Within DFT (r2SCAN), PdTeSe [P-3m1] is found to have a density of states within about 0.4 eV of the Fermi level of 0.430 states/eV per atom.
YLu$_{2}$Sc$_{3}$Pd$_{6}$ [Immm] was studied in DFT (PBEsol), where its density of states within about 0.4 eV of the Fermi level equals 0.661 states/eV per atom.
TaSn2PtS8 [P3m1] (on the lattice of TaSn2PtSe8) was studied in r2SCAN+rVV10, where its density of states within about 0.4 eV of the Fermi level equals 0.230 states/eV per atom.
high-temperature trivanadium pentoxide [C2/c] (under 5 GPa pressure) was studied in GAM, where its density of states within about 0.4 eV of the Fermi level equals 0.612 states/eV per atom, its spin polarisation near the Fermi level equals 99.70 % and its largest spin moment on one atom equals 1.812 μB. In experiments on V3O5 (P2/c), the ordered moment is 1.28 μB (for V, the largest among four V sites, at 1.5 K, by neutron diffraction, on a powder).
Within DFT (PBEsol), Co5AgAl6 [Cmmm] is found to have a density of states within about 0.4 eV of the Fermi level of 0.516 states/eV per atom, a spin polarisation near the Fermi level of 13.44 % and a largest spin moment on one atom of 0.455 μB.
Within DFT (r2SCAN), Pd$_{9}$Ni$_{2}$Au [P4/mmm] (under 12 GPa pressure) is found to have a density of states within about 0.4 eV of the Fermi level of 1.153 states/eV per atom, a spin polarisation near the Fermi level of -46.15 % and a largest spin moment on one atom of 0.997 μB.
C12H8N2Te4 [P-1] (at 2 GPa) was studied in DFT (r2SCAN), where its density of states within about 0.4 eV of the Fermi level equals 0.081 states/eV per atom.
SrScS$_{2}$ [R-3m] was studied in MVS, where its density of states within about 0.4 eV of the Fermi level equals 0.423 states/eV per atom.
Nb$_{2}$Pt$_{2}$Se$_{5}$Te$_{3}$ [P3m1] was studied in rVV10, where its density of states within about 0.4 eV of the Fermi level equals 0.504 states/eV per atom, its shear modulus (Hill average) equals 22.69 GPa, its Young's modulus (Hill average) equals 57.40 GPa, its elastic constant C11 equals 114.5 GPa, its elastic constant C12 equals 33.65 GPa and its elastic constant C13 equals 26.14 GPa.
Pd$_{9}$NiAg$_{2}$ [P4/mmm] was studied in TM, where its density of states within about 0.4 eV of the Fermi level equals 1.141 states/eV per atom and its spin polarisation near the Fermi level equals -22.49 %.
Sc3Ag3MnSe8 [R-3m] was studied in DFT (PBEsol), where its density of states within about 0.4 eV of the Fermi level equals 0.215 states/eV per atom, its spin polarisation near the Fermi level equals 12.66 % and its largest spin moment on one atom equals 3.058 μB.
Within hybrid DFT (HSE06), Y$_{6}$Rh$_{2}$Al$_{5}$InGe$_{4}$ [Amm2] is found to have a density of states within about 0.4 eV of the Fermi level of 0.230 states/eV per atom.
Within DFT (LDA), Hf3Ta5N8 [Amm2] is found to have a density of states within about 0.4 eV of the Fermi level of 0.330 states/eV per atom.
Within DFT (PBEsol), Sn6TeSe [Pmm2] (remark: doubtful) is found to have a density of states within about 0.4 eV of the Fermi level of 0.410 states/eV per atom.
Within EV93, Ga$_{4}$Al$_{3}$NSb$_{6}$ [R3m] is found to have a density of states within about 0.4 eV of the Fermi level of 0.086 states/eV per atom.
Within DFT (PBEsol), InPbSb [Cm] is found to have a density of states within about 0.4 eV of the Fermi level of 0.485 states/eV per atom.
Ti$_{7}$Ni$_{6}$ [R-3m] was studied in optPBE-vdW, where its density of states within about 0.4 eV of the Fermi level equals 1.273 states/eV per atom.
Ru$_{3}$Ir$_{3}$Co [Cm] (parallel spins) was studied in DFT (PBEsol), where its density of states within about 0.4 eV of the Fermi level equals 1.051 states/eV per atom, its spin polarisation near the Fermi level equals -7.28 % and its largest spin moment on one atom equals 1.538 μB.
Within DFT (r2SCAN), CoAg$_{6}$Al [P4/mmm] (under biaxial strain of +2.25% in the (001) plane, other dimensions fixed) is found to have a density of states within about 0.4 eV of the Fermi level of 0.332 states/eV per atom and a largest spin moment on one atom of 2.008 μB.
Within LAK, CoPt$_{2}$Ni$_{3}$Si$_{6}$ [P4mm] (uniaxial strain ε = -0.5% along [110]) is found to have a density of states within about 0.4 eV of the Fermi level of 0.229 states/eV per atom.
Within DFT (LDA), Ti3C [Pnma] is found to have a density of states within about 0.4 eV of the Fermi level of 0.841 states/eV per atom.
Within r2SCAN+rVV10, Hf$_{3}$ZrS$_{5}$Te$_{3}$ [P3m1] is found to have a density of states within about 0.4 eV of the Fermi level of 0.224 states/eV per atom.
HfCo$_{6}$Ge$_{6}$ [P6/mmm] (biaxially strained by -0.8% in the (10-10) plane) was studied in DFT (PBEsol), where its density of states within about 0.4 eV of the Fermi level equals 0.681 states/eV per atom, its energy relative to the unstrained cell equals 2.240 meV/atom and its mean in-plane stress, positive in tension equals -3.570 GPa.
Pd$_{5}$CoCu$_{4}$Bi$_{2}$ [Cm] was studied in DFT (LDA), where its density of states within about 0.4 eV of the Fermi level equals 0.691 states/eV per atom, its spin polarisation near the Fermi level equals -42.85 % and its largest spin moment on one atom equals 1.753 μB.